## orthorhombic Hg2TeO3 [Pma2]
PBE+D4 results
hole effective mass (harmonic mean over directions): 0.764 m_e

## rhombohedral AlNi [R-3m], under uniaxial strain of -0.8% in the [1-100] direction
MEAM (force field) results
E_strain: 0.264 meV per atom
uniaxial stress (+ tensile, − compressive): -0.842 GPa

## AuBr [P42/ncm], -1.2% biaxial strain in the (001) plane
r2SCAN+D3(BJ) results
remark: doubtful
hole effective mass (harmonic mean over directions): 0.713 m_e

## orthorhombic VTl5F9 [Pmc21]
PBE+U results
lattice parameter a: 7.937 Å
unit-cell parameter b: 11.42 Å
cell length c: 6.795 Å

## w-BN [P63mc], under biaxial strain of +2.4% in the (0001) plane
PBE results
E_strain: 20.00 meV per atom
average in-plane normal stress (+ tensile, − compressive): 22.54 GPa

## orthorhombic VInO4 [Cmmm]
SevenNet-0 (machine-learned potential) results
mean atomic volume: 11.8 Å3/atom
measured: VInO4 (Cmcm): volume = 13.53 Å³/atom (diffraction)

## hexagonal Bi2AuAgBa2 [P-6m2]
PW91 results
calculated VBM–CBM gap: 0.00 eV

## trigonal Ge2Au2Te5 [P-3m1], P-3m1 ordered phase, 0% dissimilar pairs
PET-OMat-S (machine-learned potential) results
remark: doubtful: it includes the strain energy of another functional's geometry
total energy minus that of the P-3m1 configuration in which 29% of pairs are unlike: 1.906 meV per atom

## tetragonal SnTiS4 [I-4], under uniaxial strain of +3% in the [001] direction
PET-OMAD-S (machine-learned potential) results
mean atomic volume: 25.6 Å3/atom

## TaPtTe4 [P2/m]
PBE results
remark: doubtful: it includes the strain energy of another functional's geometry
heat of formation: -0.22 eV per atom

## tetragonal Li2AuAsO4 [P-42m]
PBE results
calculated Eg^dir: 0.492 eV

## hexagonal AlY2N3 [P63mc]
optB88-vdW results
mean atomic volume: 15.7 Å3/atom

## Mn2Ta2O7 [Fd-3m]
SevenNet-l3i5 (machine-learned potential) results
remark: not the ground state
mean atomic volume: 12.7 Å3/atom

## trigonal InBr3 [P-3m1], under 12 GPa pressure
LDA results
mean atomic volume: 24.1 Å3/atom
measured: InBr3 (C2/m) at ambient pressure: volume = 30.33 Å³/atom (diffraction)

## tetragonal BiZrBaNaO6 [P4/nmm]
r2SCAN results
density: 6.375 g/cm3
mean nearest-neighbour (NN) spacing: 2.238 Å
lattice parameter a: 5.887 Å
cell length c: 8.365 Å

## Fe5CoPtNi [P4/mmm]
PBE results
magnetic moment per atom: 1.91 μB/atom

## orthorhombic Zn5S3SeTe [Imm2], under biaxial strain of -0.5% in the (001) plane
r2SCAN results
longest S–X distance (X = first-shell neighbor): 2.361 Å
out-of-plane strain normal to (001): 0.564 %

## monoclinic ordered W0.5Mo0.5N [Cc]
MACE-MPA-0 (machine-learned potential) results
remark: doubtful
min. optical phonon freq. at Γ (imag. as negative): 72.22 cm^-1

## orthorhombic CdLaLiAs2 [Pmmm], under 5 GPa pressure
AM05 results
calculated VBM–CBM gap: 0.00 eV

## Cs2RbF3 [I4/mmm]
PBEsol results
calculated VBM–CBM gap: 5.29 eV

## Ta3S5Te, 2D slab, isotropic in-plane strain of +1%
PBE results
E_strain: 2.153 meV per atom
mean in-plane stress (σxx + σyy)/2 (negative in compression): 1.055 N/m

## GeZnO2 [P4mm]
LDA results
conduction-band effective mass: 1.06 m_e

## BaPbZr2O6 [Pmm2], -1.5% uniaxial strain along [001]
LDA results
remark: doubtful
mean nearest-neighbour (NN) spacing: 2.155 Å
shortest bond length from Ba to its first coordination sphere: 2.844 Å

## MgCdCl4, sheet
PBE results
ionization energy: 7.88 eV